According to DFT-PBEsol, LiInO2 [I41/amd] has a computed band-gap energy of 1.73 eV. When it is measured, the optical gap is 4.0 eV (from a Tauc plot, at an unstated temperature, by diffuse reflectance, on a powder).
At the DFT-PBEsol level, the (100) Al4YN5 surface [No. 12] (8.7 Å thin film) shows a computed band-gap energy of 0.00 eV.
At the DFT-PBEsol level, a (111) surface slab of chromium metal (thickness of about 11 Å, with substitution of the outermost Cr by Mn) shows a computed band-gap energy of 0.00 eV.
According to DFT-PBEsol, FePtNi [P3m1] has a computed band-gap energy of 0.00 eV.
At the hybrid DFT (HSE06) level, AlTlPAs [No. 156] shows a computed band-gap energy of 0.40 eV.
According to PBEsol+D3, the (110) surface of SrB6 [Pm-3m] (5.9 Å film) has a computed band-gap energy of 0.00 eV. Measurements on bulk SrB6 (cubic hexaboride, Pm-3m) find a band gap of 1.15 eV (single crystal, ARPES).
According to r2SCAN+D3(BJ)-ATM, the (10-10) Zn3SnMg2S3Se3 surface [No. 157] (12.1 Å thin film) has a computed band-gap energy of 1.86 eV.
At the PBE+D3(BJ) level, a two-dimensional crystal of NbTaPdSe6 [No. 8] (2-layer stack) shows a computed band-gap energy of 0.00 eV.
According to DFT-PBEsol, lanthanum yttriate [No. 11] has a computed band-gap energy of 3.94 eV.
According to DFT (LDA), AlGa3SbAs3 [R3m] (remark: doubtful: the gap is so narrow that the bands may be crossed or inverted) has a computed band-gap energy of 0.12 eV.
According to DFT-PBE, Al2In2PAs3 [No. 38] has a computed band-gap energy of 0.88 eV.
At the hybrid DFT (HSE06) level, the (010) surface of Ga2AlAs2Sb [Cm] (8.4 Å film) shows a computed band-gap energy of 1.63 eV.